DFT results

HSE06 hybrid DFT run on Ag2Cu2TeO6 (C2/m), (010) slab, 4.4-Å-thick slab (remark: not the ground state) finished: largest on-site spin moment = 0.680 Bohr magnetons
HSE06 hybrid DFT run on HfZrCN (I-4m2), (100) slab, 4.6-Å-thick slab (remark: doubtful) finished: density of states within about 0.2 eV of the Fermi energy = 0.270 states/eV per atom
r2SCAN meta-GGA run on stannite Cu2HgSnSe4, Re replacing Sn, 1 in every 4 substituted (remark: doubtful: the moment doesn't fit the electron count, so bands are partly filled on this k-mesh) finished: total magnetic moment per cell = 1.222 Bohr magnetons, largest on-site spin moment = 0.687 Bohr magnetons
PET-OMat-S (machine-learned potential) run on Nb2Mn3Ge (R-3m) finished: Hill-averaged shear modulus G_H = 83.33 GPa, VRH-averaged elastic modulus E = 211.7 GPa, single-crystal elastic constant C11 = 250.9 GPa, single-crystal elastic constant C12 = 92.62 GPa, single-crystal elastic constant C13 = 98.09 GPa, single-crystal elastic constant C33 = 312.1 GPa
r2SCAN+rVV10 run on ordered ZrS1.5Se0.5 (C2/m), freestanding sheet, layer count 2 finished: VBM depth below vacuum = 6.42 eV; vs experiment: ZrS1.5Se0.5 (alloy, P-3m1): ionisation energy = 6.74 eV ((001) face, photoemission threshold)
MACE-MPA-0+D3(BJ) (machine-learned potential) run on SrCa2O3 (P-3m1) finished: Hill-averaged shear modulus G_H = 72.70 GPa, VRH-averaged elastic modulus E = 177.6 GPa, single-crystal elastic constant C11 = 202.9 GPa, single-crystal elastic constant C12 = 60.18 GPa, single-crystal elastic constant C13 = 58.22 GPa, single-crystal elastic constant C33 = 197.5 GPa
HSE06 hybrid DFT run on TiPtAu (I4mm), (110) slab, 9.4-Å-thick slab finished: density of states within about 0.2 eV of the Fermi energy = 0.367 states/eV per atom
HSE12s run on LaPdGe2Si (I4mm), (100) slab, 8.9-Å-thick slab finished: work function = 3.75 eV
r2SCAN meta-GGA run on VNi3 (P63/mmc) finished: cell volume per atom = 10.9 Å³/atom; vs experiment: VNi3 (I4/mmm): volume = 11.14 Å³/atom (diffraction)
r2SCAN meta-GGA run on ordered CsK0.5Rb0.5Te3 (Cm) finished: cell volume per atom = 43.7 Å³/atom
r2SCAN meta-GGA run on TiIr8 (I4/mmm) finished: density of states within about 0.2 eV of the Fermi energy = 1.007 states/eV per atom
SOGGA run on ScAl5As5Se (P1) finished: cell volume per atom = 18.4 Å³/atom
HSE06 hybrid DFT run on MgY2CoO6 (R-3), (11-20) slab, 8.1-Å-thick slab finished: magnetic moment = 0.23 μB/atom
HSE06+D3 run on SnPtS2Se2 (Cm), freestanding sheet, layer count 4 finished: computed energy band gap = 0.60 eV
MACE-MPA-0 (machine-learned potential) run on Y2Pt2Sn (P4/mbm) finished: enthalpy of formation = -1.14 eV per atom
r2SCAN meta-GGA run on Ca2Pt7GaP3 (I-4m2), neutral Ga-on-Pt antisite defect (site 1 of 4), 26-atom host supercell finished: avg. 1NN radial relaxation around the defect (+ outward, − inward) = -0.036 angstrom, maximum host-atom displacement Δr_max = 0.226 angstrom
rMS-RPBEl run on HfNb2B4 (Immm) (remark: doubtful: it includes the strain energy of another functional's geometry) finished: enthalpy of formation = -0.90 eV per atom
HSE06 hybrid DFT run on RuPt4Pd (P4/mmm), (110) slab, 5.8-Å-thick slab finished: density of states within about 0.2 eV of the Fermi energy = 0.837 states/eV per atom
r2SCAN+rVV10 run on HfTe4 (P4/mcc), (110) slab, 18.4-Å-thick slab finished: work function = 4.53 eV
SCAN+rVV10 run on TiNb2Mo5 (I4/mmm) finished: enthalpy of formation = -0.11 eV per atom
DFT-LDA run on Ru4PdSi5 (P4/mmm) (remark: doubtful: it includes the strain energy of another functional's geometry) finished: enthalpy of formation = -0.59 eV per atom
HSE06 hybrid DFT run on ordered AgIn0.5Ga0.5SeTe (C2), (100) slab, 12.5-Å-thick slab finished: computed minimum direct band gap = 1.006 eV
HSE06 hybrid DFT run on CaAuBi (F-43m), (110) slab, 19.4-Å-thick slab (remark: doubtful: it includes the strain energy of another functional's geometry) finished: E_surf = 0.66 J/m²
r2SCAN meta-GGA run on beta-MoSi2 (P6222), Br replacing Si, 1 in every 18 substituted finished: substitution energy = 5.49 eV
HSE06 hybrid DFT run on Sc4Pd2AuIn (R-3m), (11-20) slab, 9.5-Å-thick slab finished: work function = 3.64 eV
HISS+SOC run on Cs2RuO2Cl4 (I4/mmm), (100) slab, 14.5-Å-thick slab finished: conduction band minimum below the vacuum level = 4.56 eV
N12-SX run on MgCd2Se3 (P-3m1), (11-20) slab, 7.9-Å-thick slab finished: computed energy band gap = 1.18 eV
PET-MAD-S 1.6 (machine-learned potential) run on Ti5Rh4Pd (P4/mmm), (110) slab, 8.2-Å-thick slab finished: E_surf = 1.96 J/m²
DFT (PBEsol) run on CsAuTe, thin film exposing the (001) face, ~14 Å thick finished: VBM depth below vacuum = 3.52 eV
DFT (PBEsol) run on SrZnSb2 (Pnma) finished: cell volume per atom = 26.8 Å³/atom; vs experiment: volume = 28.08 Å³/atom (diffraction)
r2SCAN meta-GGA run on SrRuAlO6 (P312), neutral O vacancy, 27-atom cell finished: avg. 1NN radial relaxation around the defect (+ outward, − inward) = 0.287 angstrom, maximum host-atom displacement Δr_max = 0.431 angstrom
r2SCAN meta-GGA run on Sc2C (P-3m1), Ag replacing Sc, with 5.56% silver finished: lattice parameter a = 3.316 angstrom, unit-cell edge length c = 5.607 angstrom, average bond length at the dopant site (3 nearest neighbors) = 2.434 angstrom, volume change per atom = -1.348 %